First-principles data

tetragonal TlInTe5 [I-4] (I-4 ordered phase, 100% dissimilar pairs) was studied in DFT-PBEsol, where its cell length a equals 7.981 Å, its c lattice constant equals 7.355 Å, its ρ_calc equals 6.786 g/cm³ and its average nearest-neighbor distance equals 2.868 Å.

Within PET-OMat-S (machine-learned potential), orthorhombic NbW6 [Fmmm] ([001] axis strained by +1%, remaining dimensions unchanged) is found to have a strain energy of 2.124 meV/atom and a σ (uniaxial, tension positive) of 4.131 GPa.

monoclinic SiCO4 [P2_1] (+2.4% (010) biaxial strain) was studied in DFT-PBEsol, where its strain energy equals 6.118 meV/atom and its average in-plane normal stress (+ tensile, − compressive) equals 3.674 GPa.

trigonal GaVCGe [P3m1] was studied in revPBE, where its theoretical E_gap equals 0.00 eV.

tetragonal Pb2ZrNbO6 [P4/mmm] (pressure: 10 GPa) was studied in DFT-PBEsol, where its mean atomic volume equals 13.0 Å³/atom.

hexagonal BaHgPbSe3 [P-6] (pressure: 4 GPa) was studied in PBE+rVV10L, where its mean atomic volume equals 30.2 Å³/atom.

tetragonal CsLiPb2Cl6 [P4/mmm] was studied in DFT (LDA), where its ΔH_f equals -1.42 eV atom⁻¹.

Within DFT-PBEsol, CoNi2 [P-3m1] (+2.25% shear strain between [1-100] and [0001]) is found to have a magnetization M of 0.98 μB/atom.

wurtzite GaAs [P63mc] was studied in DFT-r2SCAN, where its lowest optical phonon frequency at Γ (imaginary shown as negative) equals 60.84 cm^-1.

Within DFT-PBE, rhombohedral SnSi4C5 [R3m] (+1.6% uniaxial strain parallel to [0001]) is found to have a strain averaged over the two transverse directions of -0.158 %.

Measurements on AgI (P6mm) find a volume of 34.45 Å³/atom (diffraction). Within SCAN, rocksalt silver iodide is found to have a mean atomic volume of 28.3 Å³/atom.

Measurements on unstrained SiC (hexagonal, P63mc) find a static permittivity of 9.66. Within DFT-PBEsol, trigonal SiC (silicon carbide) [P3m1] (+2.25% [0001]/[1-100] shear strain) is found to have a static dielectric constant κ of 10.6.

orthorhombic Pd3Nb2Se8 [Pbam] (-2.4% (010) biaxial strain) was studied in DFT-PBE, where its cell length a equals 10.96 Å, its cell length b equals 15.80 Å, its c lattice constant equals 3.525 Å, its ρ_calc equals 6.183 g/cm³, its average nearest-neighbor distance equals 2.491 Å and its distance from selenium to the closest atom in its first coordination shell equals 2.463 Å.

hexagonal CuMg4As3 [P-6m2] (pressure: 6 GPa) was studied in DFT-PBEsol, where its volume strain ε_V equals -12.96 %.

Within DFT-r2SCAN, GeSi4C5 [Cm] (+3% biaxial strain in the (100) plane) is found to have a maximum distance from Ge to its first-shell neighbors of 1.980 Å and an ε_⊥ (normal to the (100) plane) of -1.613 %.

LaGaAs [I-4m2] (-3% biaxial strain in the (100) plane, other dimensions held) was studied in DFT-PBEsol (remark: doubtful), where its strain energy equals 24.47 meV/atom.